Computed values

compound	space group	system	functional	remark	average volume per atom [Å³/atom]	experiment
AlHfC2	P4/mmm, No. 123	-	r2SCAN	-	11.4	-
Ti5Sn	Cmmm	-	r2SCAN	-	17.8	-
ScRbO2	P4/nmm, No. 129	at 3 GPa	LDA	-	15.9	ScRbO2 (P63/mmc) at ambient pressure: volume = 14.63 Å³/atom (diffraction)
FeMgO4	Pnc2, No. 30	-	PBEsol	-	9.8	-
hexagonal titanium diboride	-	biaxially strained by +2.4% in the (10-10) plane	AM05	-	8.7	unstrained TiB2 (P6/mmm): volume = 8.55 Å³/atom (diffraction)
BiZrSc	I4/mmm, No. 139	-	AM05	-	23.4	-
Pb3La6O2	I4/mmm, No. 139	-	PBEsol	-	28.6	-
Zn6CuPd2	P-62m, No. 189	-	r2SCAN	-	13.8	-
RuNiPd8V2	C2/m, No. 12	+2.4% [010] uniaxial strain	HSE06	-	14.0	-
Ga4N3As	P3m1, No. 156	-3% [1-100] uniaxial strain	HSE06	-	13.5	-
CoFe5Te6	R-3, No. 148	-	HSE06	-	21.4	-
RhRuMnHf	F-43m, No. 216	-	PBEsol	-	15.0	-
K4RbCsTe2H2	I4/mmm, No. 139	-	LDA	-	30.3	-
iron diphosphide	Immm, No. 71	-	r2SCAN	doubtful: it relaxed to a cell whose proportions differ from the given one's by over 8%	12.6	-
MnRb2Cl4Br2	I4/mmm, No. 139	-	PBEsol	-	27.6	-
chalcopyrite MgSiP2	I-42d	-	MS0	-	20.8	volume = 20.65 Å³/atom (diffraction)